| formula | space group | system | theory | remark | result | observed |
|---|---|---|---|---|---|---|
| HfPt2S3Se3 | #156 | - | rVV10 | - | C33 39.22 GPa; C44 19.66 GPa; isotropic Poisson ratio (VRH) 0.233 | - |
| cubic BaSi2 | - | under biaxial strain of +2.4% in the (001) plane | vdW-DF-C09 | - | mean atomic volume 26 A^3/atom | unstrained BaSi2 (P-3m1): volume = 25.20 Å³/atom (diffraction) |
| ordered YTe0.5Se1.5 | #115 | - | PBEsol+SOC | - | calculated band gap 0.0 eV | - |
| WMoSn intermetallic | #139 | - | DFT-r2SCAN | without LO-TO splitting | highest phonon wavenumber at q = 0 (without LO–TO splitting) 253 cm⁻¹ | - |
| tantalum tungsten nitride (Ta2WN3) | #8 | - | DFT-PBEsol | - | longitudinal sound velocity vl (polycrystalline) 6.603 km s⁻¹; S-wave velocity of the polycrystalline material 3.821 km s⁻¹; ΘD (elastic) 578.1 K | - |
| L12 TaRh3 | - | +1.2% [001] uniaxial strain | DFT-PBEsol | - | lowest optical phonon frequency at Γ (imaginary shown as negative) 124.3 cm⁻¹ | - |
| Ga3AlP2As2 | Pmm2 | - | evGW@r²SCAN | - | calculated band gap 2.1 eV | - |
| C11b Ti2Pd | - | under biaxial strain of -0.75% in the (110) plane | DFT-PBEsol | - | lowest optical phonon frequency at Γ (imaginary shown as negative) 156.4 cm⁻¹ | - |
| Mg2PbSiAs4 | #82 | - | HISS | - | calculated direct band gap 1.711 eV | - |
| B20 MnSi | P213 | +2.25% biaxial strain in the (001) plane | DFT-HSE06 | - | magnetization M 1.4 Bohr magnetons per atom | unstrained MnSi (P213): saturation moment per atom = 0.2 μB (below Curie temperature) |
| Ge13C | I-4m2 | -2% biaxial strain in the (001) plane | DFT-HSE06 | - | calculated band gap 0.0 eV | - |
| In4NAs2Bi | #156 | - | PET-MAD-S 1.6 (machine-learned potential) | - | mean atomic volume 27 A^3/atom | - |
| hafnium copper silicide (HfCuSi2) | #129 | under biaxial strain of +1.2% in the (001) plane | DFT-PBEsol | - | lowest optical phonon frequency at Γ (imaginary shown as negative) 106.3 cm⁻¹ | - |
| Al6P5As | C222 | at 2 GPa | DFT-PBEsol | - | lowest optical phonon frequency at Γ (imaginary shown as negative) 103.5 cm⁻¹; average κL at 300 K 38.80 W/mK; mean phonon thermal conductivity κph at 300 K, excluding phonon-isotope scattering 38.80 W/mK | - |
| Li5NBr2 | Immm | at 12 GPa | r²SCAN+D4 | - | calculated band gap 2.7 eV | - |
| PtPd3 intermetallic | #25 | - | BEEF-vdW | - | mean atomic volume 16 A^3/atom | - |
| Bi2O2S | #164 | under biaxial strain of -1% in the (0001) plane | DFT-HSE06 | - | lowest optical phonon frequency at Γ (imaginary shown as negative) 68.40 cm⁻¹ | - |
| vanadium hafnium tungsten carbide (VHf2WC4) | #47 | - | HSE12s | - | density of electronic states g(E) within roughly 0.2 eV on either side of the Fermi level 0.340 states/eV per atom | - |
| CaCuAl intermetallic | #129 | - | DFT-PBEsol | - | lowest optical phonon frequency at Γ (imaginary shown as negative) 121.0 cm⁻¹; phonon resistivity ρph perpendicular to c at T = 300 K 7.539 uOhm cm; phonon-limited electrical resistivity ρc at 300 K 35.66 uOhm cm; electron-phonon coupling constant λ 0.282; electronic mean free path ℓ at 300 K 11.77 nm | - |
| Ca2Pd2Li | Immm | - | vdW-DF-cx | - | mean atomic volume 21 A^3/atom | - |
| TaCuAg intermetallic | #129 | - | DFT-PBEsol | without LO-TO splitting | highest phonon wavenumber at q = 0 (without LO–TO splitting) 211 cm⁻¹ | - |
| LiSr2NS | #123 | - | MN12-SX | - | calculated direct band gap 1.290 eV | - |
| LuCuSn intermetallic | #194 | - | DFT-PBEsol | - | enthalpy of formation -0.5 eV per atom | - |
| Ca2Rh3Ni intermetallic | #166 | - | DFT-r2SCAN | - | cell length a 5.308 Å; c-axis lattice parameter 12.47 Å; mass density 7.329 g/cc; ⟨dNN⟩ 2.725 Å | - |